Calculated properties

1. Hf2Zr2C3S [Cmmm, orthorhombic], 1 + 1 superlattice: revTPSS (remark: doubtful: it includes the strain energy of another functional's geometry) formation energy -1.18 eV/atom
2. CoNiPdInSb [Pmc2_1, orthorhombic], 2 + 2 superlattice: PET-OMat-S (machine-learned potential) bulk modulus 124 GPa
3. W8CoNi [P4/m], 1 + 1 superlattice: EAM (force field) shear modulus (Hill average) 118.4 GPa, Young's modulus (Hill average) 302.9 GPa, Poisson's ratio (Hill average) 0.280, longitudinal speed of sound in a polycrystal 4.737 km/s, transverse speed of sound in a polycrystal 2.620 km/s, elastic Debye temperature 350.1 K
4. Y2Si3Ge3 [Amm2, orthorhombic], 1 + 1 superlattice: HISS calculated band gap 0.00 eV
5. SnAt2, sheet, two layers, turned 180°, At over At: HSE06 hybrid DFT electron affinity 3.73 eV
6. TaSe2, atomically thin sheet, two layers, parallel, Se over Se: vdW-DF3-opt2 work function 4.99 eV
7. HfNi4Ag [F-43m, cubic]: DFT-LDA density of states within about 0.4 eV of the Fermi level 0.778 states/eV per atom
8. NiTe, atomically thin sheet, two layers, turned 180°, Te over Ni: r2SCAN meta-GGA work function 4.74 eV
9. Cs3RbSn4Bi2Sb2 [Cm], 1 + 1 superlattice: MACE-MPA-0 (machine-learned potential) shear modulus (Hill average) 8.70 GPa, Young's modulus (Hill average) 22.30 GPa, highest zone-centre vibration of the computed cell 137.9 cm⁻¹, Poisson's ratio (Hill average) 0.282, longitudinal speed of sound in a polycrystal 2.315 km/s, transverse speed of sound in a polycrystal 1.276 km/s
10. MoWPt4 [Pmmm], 1 + 1 superlattice: DFT-LDA (remark: doubtful: it includes the strain energy of another functional's geometry) formation energy -0.39 eV/atom
11. Rh3Ni [Pm-3m, cubic]: DFT (PBEsol) (remark: doubtful) magnetic moment 0.48 μB/atom
12. BSe, atomically thin sheet, two layers, turned 180°, Se over Se: DFT-LDA binding energy of the two layers 0.057 J/m²
13. TiSnS4 [Imma, orthorhombic], 1 + 1 superlattice: PET-OMat-S (machine-learned potential) formation energy -0.77 eV/atom
14. Hf2Pd2Ni2ZnGa [P-4m2, tetragonal], 2 + 2 superlattice: r2SCAN meta-GGA density 11.46 g/cm³, mean distance to the nearest neighbour 2.678 Å, mean distance from Ga to its 8 nearest neighbours 2.687 Å, mean distance from Zn to its 8 nearest neighbours 2.683 Å
15. Cs2CAs2 [C2/m, monoclinic]: r²SCAN+D3(BJ) (remark: doubtful) electron effective mass 1.20 m_e
16. Sn6TeSe [Pmm2, orthorhombic], 2 + 2 superlattice: SevenNet-0 (machine-learned potential) volume 30.0 Å³/atom
17. Mg2SiGeO6 [Amm2], 2 + 2 superlattice: DFT-LDA (remark: doubtful) hole mass (harmonic mean over directions) 2.121 m_e
18. CsScTe2 [R-3m, rhombohedral]: PET-OMat-S+D3(BJ) (machine-learned potential) shear modulus (Hill average) 19.19 GPa, Young's modulus (Hill average) 48.00 GPa, elastic constant C11 54.76 GPa, elastic constant C12 15.12 GPa, elastic constant C13 21.34 GPa, elastic constant C33 66.03 GPa
19. Mn2Co2SiGe [P-6m2, hexagonal], 1 + 1 superlattice: HSE06 hybrid DFT calculated band gap 0.00 eV
20. MnFeCo6Ga4 [Cmmm, orthorhombic], 1 + 1 superlattice: LDA (VWN) magnetic moment 0.78 μB/atom
21. A15 Ta3Pt: TPSS density of states within about 0.4 eV of the Fermi level 0.991 states/eV per atom
22. 3R-NbS2 [R3m]: BEEF-vdW volume 21.0 Å³/atom
23. U2BiSbTe2 [P-4m2], 1 + 1 superlattice: PBEsol+SOC magnetic moment 0.71 μB/atom
24. CoPdMnNi [R-3m], 2 + 2 superlattice: DFT (PBEsol) density 9.971 g/cm³, mean distance to the nearest neighbour 2.461 Å, lattice constant a 2.553 Å, lattice constant c 49.37 Å, mean distance from Ni to its 12 nearest neighbours 2.545 Å, mean distance from Mn to its 12 nearest neighbours 2.541 Å
25. LuScSe2 [P-6m2, hexagonal], 2 + 2 superlattice: SCAN (remark: doubtful: it includes the strain energy of another functional's geometry) formation energy -1.76 eV/atom
26. Mn2Co2Pt2AlGa [Pmn2_1, orthorhombic], 2 + 2 superlattice: r2SCAN meta-GGA density of states within about 0.4 eV of the Fermi level 0.246 states/eV per atom, spin polarisation near the Fermi level 51.70 %, largest spin moment on one atom 3.610 μB
27. ZrNi2SiGe [I4mm], 3 + 3 superlattice: r2SCAN meta-GGA calculated band gap 0.00 eV
28. NbSiAs [P4/nmm, tetragonal]: PBEsol+DMFT largest lasting moment of a d shell in the paramagnet 0.042 μB, largest instantaneous moment of a d shell 1.702 μB, mass enhancement of the quasiparticles 1.053
29. L12 TiIr3 [Pm-3m]: SOGGA volume 14.0 Å³/atom [experiment: volume 14.21 Å³/atom (diffraction)]
30. Sn2MoWO8 [Imm2, orthorhombic], 1 + 1 superlattice: BEEF-vdW density of states within about 0.4 eV of the Fermi level 0.168 states/eV per atom, spin polarisation near the Fermi level 48.97 %, largest spin moment on one atom 2.245 μB
31. MoPdCoNiGe2 [P4mm], 1 + 1 superlattice: TASK (remark: doubtful: the average over energy may be far from the value at the Fermi level itself, and can even change the other way) density of states within about 0.4 eV of the Fermi level 0.770 states/eV per atom
32. YGe2 [P6/mmm, hexagonal]: r²SCAN+D3(BJ)+SOC density of states within about 0.4 eV of the Fermi level 0.441 states/eV per atom